DFT results

When TaPt3 (P4/mmm) is calculated with EAM (force field) (remark: doubtful: it relaxed to a cell whose proportions differ from the given one's by over 8%), the volume is 15.8 Å³/atom. In experiments on TaPt3 (Pmmn), the volume is 15.39 Å³/atom (diffraction). We ran DFT-r2SCAN on YNi3Al2 (Cmmm) (on the lattice of YNi3Ga2) and found that its electron-phonon coupling constant λ is 0.404 and its electrons' mean free path at 300 K is 6.599 nm. We ran DD-r2SCANH on ordered Ge0.25Si0.75O2 (C2/m) (on the lattice of SnSi3O8) and found that its calculated band gap is 6.20 eV. We ran DFT-r2SCAN on ordered Cd0.5Mg0.5S0.5Te0.5 (Pmm2) and found that its calculated smallest direct gap is 1.562 eV. When TiAgCu2 (Fm-3m) is calculated with DFT (LDA), the volume is 13.3 Å³/atom. We ran DFT-HSE06 on Ca2MgSbAs (Cmc21) and found that its calculated band gap is 1.20 eV. When TlHSe (Pm) is calculated with DFT-HSE06, the calculated band gap is 0.88 eV. We ran MS-B86bl on MoRu2Ag (P4/mmm) and found that its density of states within about 0.2 eV of the Fermi level is 1.255 states/eV per atom and its mean Fermi velocity is 3.803 10⁵ m/s. We ran TM on MgGe2O5 (Cmcm) (remark: doubtful: the cell isn't fully relaxed) and found that its formation energy is -2.02 eV/atom. We ran DFT-HSE06 on VCuPd2 (I-4m2) and found that its density of states within about 0.2 eV of the Fermi level is 0.311 states/eV per atom, its spin polarisation near the Fermi level is 12.04 % and its largest spin moment on one atom is 2.133 μB. When antiperovskite Sc3InN is calculated with DFT-PBEsol (remark: without LO-TO splitting), the highest zone-center phonon is 489 cm-1. We ran DFT-r2SCAN on BeCd3Te4 (P3m1) and found that its lowest optical phonon at the zone centre (negative if imaginary) is 23.78 cm⁻¹. When ZnPbSn2P3Sb (P1) is calculated with PBE0, the calculated smallest direct gap is 1.712 eV. When Pb2ZnO2Cl2 (C2/m) is calculated with r2SCAN+rVV10, the electron effective mass is 0.45 m_e. When PtCo4Pd (P2/m) is calculated with DFT (LDA), the magnetic moment is 1.22 μB/atom. We ran DFT-r2SCAN on Ni2Ge (P63/mmc) (-1% biaxial strain in the (0001) plane) and found that its density of states within about 0.2 eV of the Fermi level is 0.579 states/eV per atom, its energy relative to the unstrained cell is 3.397 meV/atom and its mean in-plane stress, positive in tension is -4.623 GPa.